DFT results

- NaOH (space group P4/nmm): PBE+D3(BJ) volume per atom 10 A^3/atom; vs experimental value: NaOH (P21/m): volume 10.98 Å³/atom (diffraction)
- Si5GeN8 (space group Cc), -2.4% uniaxial strain along [100]: r2SCAN meta-GGA volume per atom 11 A^3/atom
- Te3O4 (space group Pmmm): r2SCAN+D3(BJ)-ATM volume per atom 22 A^3/atom
- Al6SbAs5 (space group P3m1): DFT (PBEsol) volume per atom 24 A^3/atom
- Al3GaB2P6 (space group Cm), -4.5% biaxial strain in the (100) plane: DFT (PBE) volume per atom 16 A^3/atom
- CdZnSnO4 (space group Imma): PET-MAD-S 1.6 (machine-learned potential) volume per atom 13 A^3/atom
- HfSiO4 (space group F-43m): PET-MAD-S 1.6+D3(BJ) (machine-learned potential) volume per atom 23 A^3/atom; vs experimental value: HfSiO4 (I41/amd): volume 10.73 Å³/atom (diffraction)
- C11b NbSi2 (space group I4/mmm): DFT (PBE) volume per atom 15 A^3/atom; vs experimental value: NbSi2 (P6222): volume 14.60 Å³/atom (diffraction)
- SnNiAg2 (space group Pmmn), at 5 GPa: SevenNet-0 (machine-learned potential) volume per atom 16 A^3/atom
- rock salt KF: DFT-LDA volume per atom 17 A^3/atom; vs experimental value: volume 19.11 Å³/atom (diffraction)
- Nb2Ti3N5 (space group R-3m), -1.6% biaxial strain in the (10-10) plane: DFT (PBEsol) volume per atom 10 A^3/atom
- Tl2CdSnTe4 (space group I-42m), +1.5% uniaxial strain along [110]: DFT (PBE) volume per atom 35 A^3/atom; vs experimental value: unstrained Tl2CdSnTe4 (I-42m): volume 32.02 Å³/atom (175 K, diffraction)
- Cs (space group Fm-3m): PBE+D3(BJ) volume per atom 111 A^3/atom; vs experimental value: Cs (Im-3m): volume 110.45 Å³/atom (5 K, diffraction)
- GaPtLi2 (space group F-43m): DFT (PBEsol) volume per atom 14 A^3/atom; vs experimental value: volume 13.97 Å³/atom (diffraction)
- GaScYN3 (space group Imm2): PET-OMAD-S (machine-learned potential) volume per atom 12 A^3/atom
- AuAl (space group R-3m): DFT (PBEsol) volume per atom 17 A^3/atom
- YCaNa3Se4 (space group P-43m): SevenNet-l3i5 (machine-learned potential) volume per atom 31 A^3/atom
- Pb2BiTaO6 (space group Amm2), -1% biaxial strain in the (001) plane: MACE-MPA-0 (machine-learned potential) volume per atom 18 A^3/atom
- Ti3SrBa2O9 (space group Cmmm), +2.4% uniaxial strain along [100]: DFT (PBE) volume per atom 13 A^3/atom
- Al4Ni3 (space group C2/m): MEAM (force field) (remark: doubtful: it relaxed to a cell whose proportions differ from the given one's by over 8%) volume per atom 14 A^3/atom
- TiSnCa2O6 (space group P4/mmm): DFT (PBEsol) volume per atom 12 A^3/atom
- rock-salt TiC (space group Fm-3m), at 6 GPa: PET-OMat-S (machine-learned potential) volume per atom 10 A^3/atom; vs experimental value: TiC (Fm-3m) at ambient pressure: volume 10.13 Å³/atom (diffraction)
- Sn2GeSi5 (space group Pm), +1.5% biaxial strain in the (100) plane: GFN1-xTB (tight binding) volume per atom 25 A^3/atom
- Pb2Cd3ZnSe6 (space group P4/mmm), at 0.5 GPa: r2SCAN meta-GGA volume per atom 24 A^3/atom
- alpha-PbO: rev-vdW-DF2 volume per atom 20 A^3/atom; vs experimental value: volume 19.68 Å³/atom (77 K, diffraction)
- Sn3N4 (space group I-43d): DFT-LDA volume per atom 14 A^3/atom
- AlB5P6 (space group P-6m2): PBE+D3(BJ) volume per atom 17 A^3/atom
- Ni4TlNa3F12 (space group Amm2): PBE+U volume per atom 13 A^3/atom
- Al5GaPSb4As (space group Pm), +0.75% biaxial strain in the (100) plane: DFT (PBE) volume per atom 28 A^3/atom
- TiW4 (space group R-3m): rev-vdW-DF2 volume per atom 16 A^3/atom
- TiCa2SiO6 (space group P4/mmm), +0.5% uniaxial strain along [110]: SevenNet-l3i5+D3(BJ) (machine-learned potential) volume per atom 10 A^3/atom; vs experimental value: unstrained TiCa2SiO6 (Fm-3m): volume 10.17 Å³/atom (diffraction)
- Ba2NF (space group P-3m1), +3% biaxial strain in the (0001) plane: DFT (PBE) volume per atom 24 A^3/atom